Simulation summary

[PET-OMat-S (machine-learned potential)] Ir₄NiPd₃Ge₃Si₅ (space group Pm, monoclinic): bulk modulus B0 = 164 GPa
[LDA] Ir₃Al (space group Pm3̄m, cubic), neutral iridium-on-aluminum antisite defect (Ir_Al), 32 atoms per supercell: density of states within about 0.4 eV of the Fermi energy = 0.854 states/eV per atom
[WC] C1b MnPtSb: density of states within about 0.4 eV of the Fermi energy = 0.322 states/eV per atom, spin polarization around the Fermi energy = 58.17 %, largest atomic spin magnetic moment = 3.936 μ_B [lab value: ordered moment = 4.02 μB (for Mn, XMCD sum rules)]
[GGA-PBEsol] w-boron nitride (112̄0), 5.1 Å thick film: surface formation energy = 2.48 J m⁻²
[PBE+D3(BJ)] SnPt₂S₃Se₃ (space group Cm, monoclinic), nanosheet, 1 ML: cleaving energy = 0.46 J m⁻²
[PET-MAD-S 1.6 (machine-learned potential)] 6H-SiC (space group P63mc), Al substituting for Si (site 1 of 3), 1 in 24: energy of substitution = 1.14 eV
[GGA-PBEsol] ordered Hf₀.₅Zr₀.₅C (101̄0) (space group R3̄m, rhombohedral), 4.7 Å thick film: density of states within about 0.2 eV of the Fermi energy = 0.869 states/eV per atom
[r²SCAN+D3(BJ)] ZrPtS₂Se₂ (space group Pm, monoclinic), nanosheet, 1 ML: ⟨dNN⟩ = 2.468 Å, thickness between the outermost atoms = 3.205 Å, cell length a = 3.661 Å, cell parameter along the b axis = 6.066 Å